First-principles data

compound; symmetry; case; lab value; functional; result
tantalum nitride; No. 194; -; "a = 3.048, c = 4.918 Å (diffraction); TaN (phase not stated): density = 13.8 g/cm³ (given as specific gravity)"; DFT (PBE); "volumetric mass density 15.04 g/cm³; average nearest-neighbour interatomic distance 2.219 Å; a-axis lattice constant 2.969 Å; lattice constant c 5.641 Å; mean Ta-site bond distance (CN = 6) 2.219 Å"
Ge4SSe3; Cc; -; -; rev-vdW-DF2; "volumetric mass density 5.098 g/cm³; average nearest-neighbour interatomic distance 2.540 Å; a-axis lattice constant 7.692 Å; b lattice parameter 21.79 Å; lattice constant c 5.805 Å; interaxial angle β in the conventional cell 131.5 deg"
kesterite SnHgCu2S4; -; -; SnHgCu2S4 (stannite, I-42m): density = 5.646 g/cm³ (300 K, X-ray); DFT (PBE); "volumetric mass density 5.396 g/cm³; average nearest-neighbour interatomic distance 2.378 Å; a-axis lattice constant 5.600 Å; lattice constant c 11.28 Å; mean Hg-site bond distance (CN = 4) 2.596 Å"
TiZr3S8; No. 38; -; -; DFT (PBE); "volumetric mass density 3.960 g/cm³; average nearest-neighbour interatomic distance 2.515 Å; a-axis lattice constant 4.303 Å; b lattice parameter 8.864 Å; lattice constant c 12.71 Å; mean S-site bond distance (CN = 2) 2.525 Å"
K2NbBiO6; Fm-3m; -; -; DFT (PBEsol); "volumetric mass density 5.836 g/cm³; average nearest-neighbour interatomic distance 2.169 Å; a-axis lattice constant 8.152 Å; mean K-site bond distance (CN = 3) 2.883 Å"
W; Im-3m; -; density = 19.3 g/cm³ (cubic), a = 3.165 Å (bcc, 298 K); DFT (PBEsol); "volumetric mass density 19.40 g/cm³; average nearest-neighbour interatomic distance 2.734 Å; a-axis lattice constant 3.157 Å; mean W-site bond distance (CN = 8) 2.734 Å"
Zr2PbBaO6; No. 6; -; -; DFT-LDA; "volumetric mass density 7.230 g/cm³; average nearest-neighbour interatomic distance 2.149 Å; a-axis lattice constant 4.150 Å; b lattice parameter 5.861 Å; lattice constant c 5.884 Å; interaxial angle β in the conventional cell 90.44 deg"
IrOsS4; No. 10; -; -; rVV10; "volumetric mass density 7.710 g/cm³; average nearest-neighbour interatomic distance 2.400 Å; a-axis lattice constant 5.023 Å; b lattice parameter 3.531 Å; lattice constant c 6.202 Å; interaxial angle β in the conventional cell 90.10 deg"
C40 tungsten disilicide; -; -; density = 10.12 g/cm³ (CrSi2 type (C40), X-ray density), a = 4.614, c = 6.414 Å (CrSi2 type, hexagonal, 300 K); DFT (PBEsol); "volumetric mass density 9.985 g/cm³; average nearest-neighbour interatomic distance 2.561 Å; a-axis lattice constant 4.577 Å; lattice constant c 6.602 Å; minimum nearest-neighbour distance for W 2.573 Å"
SnGeS4; No. 113; -; -; DFT (PBEsol); "volumetric mass density 4.134 g/cm³; average nearest-neighbour interatomic distance 2.388 Å; a-axis lattice constant 5.936 Å; lattice constant c 7.286 Å; mean S-site bond distance (CN = 3) 2.485 Å"
Ni9Pt2Mn; No. 123; -; -; DFT (PBE); "volumetric mass density 11.27 g/cm³; average nearest-neighbour interatomic distance 2.547 Å; a-axis lattice constant 3.627 Å; lattice constant c 10.90 Å; mean Mn-site bond distance (CN = 12) 2.540 Å"
copper aluminum oxide; No. 166; -; density = 5.104 g/cm³ (rhombohedral, X-ray), a = 2.87, c = 16.98 Å (CsCl2I type); DFT (PBEsol); "volumetric mass density 5.523 g/cm³; average nearest-neighbour interatomic distance 2.015 Å; a-axis lattice constant 2.805 Å; lattice constant c 16.22 Å; mean Cu-site bond distance (CN = 6) 2.350 Å"
PdNiNa4As4; No. 12; -; -; DFT (PBEsol); "volumetric mass density 4.347 g/cm³; average nearest-neighbour interatomic distance 2.634 Å; a-axis lattice constant 13.42 Å; b lattice parameter 5.858 Å; lattice constant c 5.414 Å; interaxial angle β in the conventional cell 91.83 deg"
rock-salt barium sulfide; No. 225; -; density = 4.25 g/cm³ (cubic, 298 K), a = 6.386 Å (powder, XRD); DFT (r2SCAN); "volumetric mass density 4.248 g/cm³; average nearest-neighbour interatomic distance 3.211 Å; a-axis lattice constant 6.422 Å; mean Ba-site bond distance (CN = 6) 3.211 Å"
hcp Ni; P63/mmc; spins alternating (11-20) planes; Ni (Fm-3m): density = 8.9 g/cm³ (fibre); DFT (PBEsol); "volumetric mass density 9.415 g/cm³; average nearest-neighbour interatomic distance 2.437 Å"
rock-salt ScAs; Fm-3m; -; a = 5.487 Å (NaCl type); DFT (PBE); "volumetric mass density 4.831 g/cm³; average nearest-neighbour interatomic distance 2.741 Å; a-axis lattice constant 5.483 Å; mean As-site bond distance (CN = 6) 2.741 Å"
cubic rubidium germanium bromide; No. 221; -; -; DFT (PBEsol); "volumetric mass density 4.126 g/cm³; average nearest-neighbour interatomic distance 2.940 Å; a-axis lattice constant 5.430 Å; mean Ge-site bond distance (CN = 6) 2.715 Å"
silver chloride; No. 186; -; AgCl (chlorargyrite, Fm-3m): density = 5.55 g/cm³; DFT (PBEsol); "volumetric mass density 4.667 g/cm³; average nearest-neighbour interatomic distance 2.544 Å; a-axis lattice constant 4.201 Å; lattice constant c 6.673 Å; mean Ag-site bond distance (CN = 4) 2.550 Å"
FeSi-type ruthenium monosilicide; -; +3.6% equibiaxial strain in (001); unstrained RuSi (FeSi type, P213): density = 8.25 g/cm³; DFT (PBEsol); "volumetric mass density 8.013 g/cm³; average nearest-neighbour interatomic distance 2.377 Å; d_min(Ru–first shell) 2.377 Å; longest Ru–X distance (X = first-shell neighbor) 2.937 Å; out-of-plane strain ε⊥ for the (001) orientation -3.363 %"
AlB3N2As2; No. 25; -; -; rVV10; "volumetric mass density 3.501 g/cm³; average nearest-neighbour interatomic distance 1.673 Å; a-axis lattice constant 2.607 Å; b lattice parameter 5.509 Å; lattice constant c 7.836 Å; mean distance between the As site and its first-shell neighbors 2.112 Å"
CsTi2CP; P4mm; -; -; DFT (PBEsol); "volumetric mass density 3.793 g/cm³; average nearest-neighbour interatomic distance 2.373 Å; a-axis lattice constant 4.044 Å; lattice constant c 7.273 Å; mean distance between the Cs site and its first-shell neighbors 3.159 Å"
VLi3Te3S; No. 160; -; -; DFT (PBEsol); "volumetric mass density 3.309 g/cm³; average nearest-neighbour interatomic distance 2.368 Å; a-axis lattice constant 8.334 Å; lattice constant c 12.18 Å; mean distance between the V site and its first-shell neighbors 2.137 Å"
HfZnMgSe4; No. 12; -; -; DFT (PBE); "volumetric mass density 5.727 g/cm³; average nearest-neighbour interatomic distance 2.537 Å; a-axis lattice constant 13.03 Å; b lattice parameter 7.723 Å; lattice constant c 6.782 Å; interaxial angle β in the conventional cell 96.88 deg"
MoZrCN; No. 160; -; -; DFT (PBE); "volumetric mass density 7.778 g/cm³; average nearest-neighbour interatomic distance 2.217 Å; a-axis lattice constant 3.187 Å; lattice constant c 15.53 Å; mean Zr-site bond distance (CN = 6) 2.277 Å"
TlCsBr3; No. 221; under uniaxial strain of +1.5% in the [110] direction; -; DFT (PBE); "volumetric mass density 4.705 g/cm³; average nearest-neighbour interatomic distance 3.176 Å; d_min(Cs–first shell) 4.124 Å; longest Cs–X distance (X = first-shell neighbor) 4.216 Å; mean ε_trans -0.513 %"
α-CsCl; Pm-3m; +1.5% biaxial strain in the (110) plane; unstrained CsCl (Pm-3m): density = 3.988 g/cm³ (single crystal, 298 K); DFT (PBE); "volumetric mass density 3.691 g/cm³; average nearest-neighbour interatomic distance 3.632 Å; d_min(Cl–first shell) 3.632 Å; longest Cl–X distance (X = first-shell neighbor) 3.697 Å; out-of-plane strain ε⊥ for the (110) orientation -1.207 %"
half-Heusler FeTaSb; No. 216; -; a = 5.938 Å (cubic half-Heusler, ceramic, powder XRD); DFT (PBEsol); "volumetric mass density 11.66 g/cm³; average nearest-neighbour interatomic distance 2.550 Å; a-axis lattice constant 5.888 Å; mean Ta-site bond distance (CN = 4) 2.550 Å"
InBP2; No. 156; -; -; DFT (r2SCAN); "volumetric mass density 4.294 g/cm³; average nearest-neighbour interatomic distance 2.133 Å; a-axis lattice constant 3.643 Å; lattice constant c 6.310 Å; mean In-site bond distance (CN = 4) 2.455 Å"
Nb4Ta3N7; No. 139; I4/mmm atomic arrangement with 38% mixed pairs; -; DFT (PBE); "volumetric mass density 11.10 g/cm³; average nearest-neighbour interatomic distance 2.189 Å; a-axis lattice constant 3.108 Å; lattice constant c 31.37 Å"
Ga2InSb3; No. 8; -; -; DFT (PBE); "volumetric mass density 5.333 g/cm³; average nearest-neighbour interatomic distance 2.720 Å; a-axis lattice constant 16.70 Å; b lattice parameter 4.485 Å; lattice constant c 10.71 Å; interaxial angle β in the conventional cell 105.9 deg"
GeSi4; No. 160; -; -; DFT (PBEsol); "volumetric mass density 2.993 g/cm³; average nearest-neighbour interatomic distance 2.360 Å; a-axis lattice constant 3.873 Å; lattice constant c 47.41 Å; mean Ge-site bond distance (CN = 4) 2.386 Å"
δ1-molybdenum mononitride; -; -; "a = 2.87, c = 2.81 Å (Bh); MoN (hexagonal): density = 9.2 g/cm³ (298 K)"; DFT (PBEsol); "volumetric mass density 9.207 g/cm³; average nearest-neighbour interatomic distance 2.167 Å; a-axis lattice constant 2.846 Å; lattice constant c 2.827 Å; mean Mo-site bond distance (CN = 6) 2.167 Å"